DFT results

Calculations on MgSiH₆ [R-3] with r2SCAN yield an energy of formation of -0.02 eV per atom.
With r2SCAN, we obtain for Ti₂Be₃Zn [R-3m] an energy of formation of -0.25 eV per atom.
Experiment gives CeTi2O6 (C2/m) a formation enthalpy of -2949 kJ/mol (298 K, oxide melt drop solution calorimetry). With r2SCAN, we obtain for CeTi₂O₆ [P-31m] an energy of formation of -3.42 eV per atom.
Calculations on Hf2CuGaSb2 [P-4m2] with r2SCAN+rVV10 yield an energy of formation of -0.23 eV per atom.
With r2SCAN+rVV10, we obtain for LiSmSe₂ [R-3m] an energy of formation of -1.94 eV per atom.
With r2SCAN, we obtain for Pd₇Ag₄Ge₆ [Im-3m] an energy of formation of -0.23 eV per atom.
With r2SCAN+rVV10, we obtain for CsNa₂Sb [Fm-3m] an energy of formation of -0.53 eV per atom.
With r2SCAN+rVV10, we obtain for KGeBr3 [R3c] an energy of formation of -1.14 eV per atom.
As measured, Zn2(BO3)(OH) (P21) has a formation enthalpy of -3030 kJ/mol for Zn4B2H2O8 (powder, solution calorimetry in hydrochloric acid). With r2SCAN+rVV10, we obtain for Zn2(BO3)(OH) [P21] an energy of formation of -1.85 eV per atom.
Calculations on PdVS₂ [P6₃/mmc] with r2SCAN yield an energy of formation of -0.83 eV per atom.
Calculations on LaPdH3 [Pm-3m] with r2SCAN yield an energy of formation of -0.57 eV per atom.
Calculations on Sr₂SnSe₃ [P-3m1] with r2SCAN+rVV10 yield an energy of formation of -1.70 eV per atom.
With r2SCAN, we obtain for W₂IrN [P-6m2] an energy of formation of -0.35 eV per atom.
Calculations on LiNb2B2 [P4/mbm] with r2SCAN yield an energy of formation of -0.43 eV per atom.
With r2SCAN+rVV10, we obtain for Hg₂(CN)Cl [P4mm] an energy of formation of 0.15 eV per atom.
Experimentally, CuTe (Pmmn) has a formation enthalpy of -23.19 kJ/mol, or -0.1202 eV/atom (powder, 298 K, high-speed emf). With PBEsol, we obtain for vulcanite (copper monotelluride) [Pmmn] an energy of formation of -0.05 eV per atom.
Calculations on Re₃BeAlSi₄ [P1] with r2SCAN yield an energy of formation of -0.40 eV per atom.
With HSE06, we obtain for LiYC [P-6m2] an energy of formation of 0.15 eV per atom.
Calculations on defect chalcopyrite zinc aluminum telluride with r2SCAN yield an energy of formation of -0.58 eV per atom.
Calculations on Na₅Bi₂H [Immm] with r2SCAN yield an energy of formation of -0.35 eV per atom.
Calculations on SrY₂Te₃Se₃ [Pmmn] with r2SCAN+rVV10 yield an energy of formation of -1.61 eV per atom.
With r2SCAN, we obtain for SrHgF4 [C2/c] an energy of formation of -2.92 eV per atom.
Calculations on HfNb₄SnC₄ [R3m] with r2SCAN yield an energy of formation of -0.69 eV per atom.
With LDA, we obtain for ThAsS [P4/nmm] an energy of formation of -1.65 eV per atom.
With r2SCAN, we obtain for BiAlO₃ [R3m] an energy of formation of -2.26 eV per atom.
When LiSH (phase not stated) is measured, the formation enthalpy is -254.4 kJ/mol. Calculations on lithium hydrosulfide [Ama2] with r2SCAN+rVV10 yield an energy of formation of -0.87 eV per atom.
Calculations on K₃Cu₂AuAs₂ [C2/m] with r2SCAN+rVV10 yield an energy of formation of -0.45 eV per atom.
Calculations on CaMgAg [P-62m] with r2SCAN yield an energy of formation of -0.26 eV per atom.
With r2SCAN+D4, we obtain for scandium oxyiodide [Pmmn] an energy of formation of -2.82 eV per atom.
With r2SCAN+rVV10, we obtain for TlGeBrF2 [P21/m] an energy of formation of -1.68 eV per atom.
With r2SCAN+rVV10, we obtain for Ba2PtTe [R-3m] an energy of formation of -1.36 eV per atom.
With r2SCAN+rVV10, we obtain for ThTe₂Br₂ [C2/m] an energy of formation of -1.43 eV per atom.